Calculated properties

mTASK run on beta-molybdenum disilicide [No. 180], -1.5% axial strain along [11-20] at fixed cross-section finished: median energy of optical transitions = 4.040 eV
r²SCAN run on Fe5Co2Pt [R3m] finished: enthalpy of formation = -0.14 eV per atom
r²SCAN run on Mg2Ni2Si3 [No. 12], -2% strain applied along the [100] axis finished: mean density of states in a window of roughly ±0.2 eV centred on EF = 0.274 states/eV per atom, energy difference ΔE with respect to the unstrained lattice = 3.481 meV atom⁻¹, uniaxial stress (+ tensile, − compressive) = -3.978 GPa
LDA run on lithium aluminum selenide (LiAlSe2) [No. 39] finished: enthalpy of formation = -1.03 eV per atom
DSH run on Li2TeCl6 [No. 162], +3% strain applied along the [1-100] axis finished: calculated minimum direct energy gap = 4.479 eV
GW (G₀W₀@HSE06) run on SrCu2SiSe4 [No. 23] finished: calculated minimum direct energy gap = 1.433 eV, median energy of optical transitions = 6.261 eV
MS2 run on Pb4SnSe3Te2 [No. 107] finished: me* = 0.34 mₑ
r2SCAN+rVV10 run on Co2SeS [P-3m1] finished: enthalpy of formation = -0.23 eV per atom
MACE-MPA-0 (machine-learned potential) run on RhCu5 [P2/m] finished: compression modulus = 148 GPa
PBEsol run on Ca3Mn2O7 [I4/mmm] (remark: not the ground state) finished: volume = 10.9 A^3/atom; vs measured: Ca3Mn2O7 (Cmcm): volume = 11.21 Å³/atom (diffraction)
PET-OMat-S (machine-learned potential) run on IrNi4 [No. 71] (remark: without LO-TO splitting) finished: highest phonon wavenumber at q = 0 (without LO–TO splitting) = 259 cm^-1
DD-RSH-CAM run on C10Br8N2 [No. 14], P = 1 GPa finished: calculated Eg = 4.40 eV
r²SCAN run on MnNi3Co3Pt [No. 99] finished: mean density of states in a window of roughly ±0.2 eV centred on EF = 0.653 states/eV per atom, spin polarisation near the Fermi level = -51.31 %, largest local magnetic moment (spin contribution) = 3.743 μ_B
PBEsol run on TiNb3Co7Cu [R3m], -1.5% uniaxial strain along [11-20] (remark: doubtful: this method may have relaxed the cell to another structure than the given one) finished: mean density of states in a window of roughly ±0.4 eV centred on EF = 1.387 states/eV per atom, energy difference ΔE with respect to the unstrained lattice = 2.517 meV atom⁻¹
PBEsol run on FrAgCu2S2 [No. 15], atomic ordering with C2/c symmetry finished: energy difference ΔE with respect to the C2/m arrangement having 67% dissimilar-atom pairs = 1.687 meV atom⁻¹
PBEsol run on Li2Sn3SiTe6 [C2/m] finished: volume = 26.6 A^3/atom
PBEsol+SOC run on TiNi2 [No. 71], fixed VNi2 cell finished: mean density of states in a window of roughly ±0.2 eV centred on EF = 0.738 states/eV per atom
PBEsol run on Mn2NiAl3 [P4/mmm] finished: mean density of states in a window of roughly ±0.2 eV centred on EF = 0.494 states/eV per atom, spin polarisation near the Fermi level = -28.86 %, isotropic shear modulus μ (Hill approximation) = 85.11 GPa, Hill Young's modulus EH = 214.6 GPa, single-crystal elastic constant C11 = 283.4 GPa, single-crystal elastic constant C12 = 79.11 GPa
r2SCAN+D3(BJ) run on NbSn2Se6 [No. 12], P = 0.5 GPa finished: mean density of states in a window of roughly ±0.2 eV centred on EF = 0.202 states/eV per atom
HSE06 run on MgBeCd2Te4 [No. 156] finished: volume = 31.6 A^3/atom
PBEsol run on TaW2Pt [Fm-3m] finished: mass per unit volume = 19.27 g/cm3, average nearest-neighbor distance ⟨dNN⟩ = 2.751 Å, a-axis lattice constant = 6.353 Å, average of the 8 shortest interatomic distances from the Pt site = 2.751 Å
SevenNet-0 (machine-learned potential) run on Mo2Ga3Si [No. 43] (remark: doubtful: it relaxed to a cell whose proportions differ from the given one's by over 8%) finished: compression modulus = 99 GPa
r2SCAN+SOC run on Ge4SSe6Te [No. 156], fixed Pt4SSe6Te cell finished: mean density of states in a window of roughly ±0.4 eV centred on EF = 0.371 states/eV per atom
r2SCAN+D3(BJ) run on C10H6Cl2AuI4N2 [No. 2] finished: a-axis lattice constant = 6.744 Å, cell length b = 8.584 Å, c = 8.827 Å, mass per unit volume = 3.469 g/cm3, average nearest-neighbor distance ⟨dNN⟩ = 1.465 Å, shortest H–X distance (X in the first shell) = 1.080 Å